| formula | symmetry | experiment | method | volume per atom [Å3/atom] |
|---|---|---|---|---|
| rocksalt TaC | Fm-3m, #225 | volume = 11.04 Å³/atom (diffraction) | AM05 | 10.9 |